We ran r2SCAN meta-GGA on TaNbCo3Al3 (P4mm) (-1% biaxial strain in the (001) plane) and found that its computed band gap is 0.00 eV.

We ran DFT (PBEsol) on G-phase MnAl12 (at 5 GPa) and found that its computed band gap is 0.00 eV.

When CuGa2PS2 (I-4m2) is calculated with r2SCAN meta-GGA, the computed band gap is 0.78 eV.

When Ca8Te3SeF8 (C2/m) is calculated with HSE12s, the computed band gap is 2.46 eV.

When SnC2N2Se2 (P-1) (at 3 GPa) is calculated with DSH, the computed band gap is 3.08 eV.

When Cs2SeS2 (Cmc21) is calculated with DFT (PBEsol), the computed band gap is 1.07 eV.

When LaIr2Zn2 (I4/mmm) (+1.8% shear strain between [100] and [001]) is calculated with HSE06 hybrid DFT, the computed band gap is 0.00 eV.

We ran r2SCAN meta-GGA on CrNiSi (Pnma) (spins up-down-up-down) and found that its computed band gap is 0.00 eV.

We ran DFT (PBEsol) on a nanosheet of SnMgSSe (+2.25% biaxial strain in its plane) and found that its computed band gap is 1.24 eV.

We ran DFT-LDA on TaV2Ni6Hg3 (Cmmm) and found that its computed band gap is 0.00 eV.

We ran r2SCAN meta-GGA on W3MoCu2Co10 (P4/mmm) (at 2.5 GPa) and found that its computed band gap is 0.00 eV.

We ran r2SCAN meta-GGA on PbSnO3 (I4/mcm) and found that its computed band gap is 2.28 eV. In experiments on PbSnO3 (Fd-3m), the band gap is 2.8 eV (powder, UV-vis diffuse reflectance).

When Ti2Ag (Fmmm) is calculated with DFT (PBEsol), the computed band gap is 0.00 eV.

When Sr5Mn5O13 (P4/m) is calculated with HSE06 hybrid DFT (remark: not the ground state; doubtful), the computed band gap is 0.45 eV.

We ran HSE06 hybrid DFT on NaBi2S3F (P2_1/m) and found that its computed band gap is 2.46 eV.

We ran r2SCAN meta-GGA on RbDyO2 (R-3m) and found that its computed band gap is 0.00 eV.

When Cu4HfZrSe6 (Pm) (+1.6% uniaxial strain along [010]) is calculated with HSE06+D3(BJ), the computed band gap is 1.22 eV.

When Fe2Co3Mn4 (C2/m) (on the lattice of Fe2Co3Pt4) is calculated with r2SCAN meta-GGA, the computed band gap is 0.00 eV.

When MnIrCoPb (F-43m) is calculated with DFT (PBEsol), the computed band gap is 0.00 eV.

When LiNbO3-type ZnPbO3 is calculated with optB86b-vdW+U, the computed band gap is 0.46 eV.

When CrMo4Ni (P3m1) (on the lattice of WMo4Ni) is calculated with DFT (PBEsol), the computed band gap is 0.00 eV.

We ran TASK on SnSiN2 (Ima2) and found that its computed band gap is 1.29 eV.

We ran HSE06 hybrid DFT on Ga4B3As7 (R3m) (+2% biaxial strain in the (0001) plane, other dimensions held) and found that its computed band gap is 0.86 eV.

We ran HSE06 hybrid DFT on BaCaNH (P6_3mc) (+1.2% uniaxial strain along [0001]) and found that its computed band gap is 2.69 eV.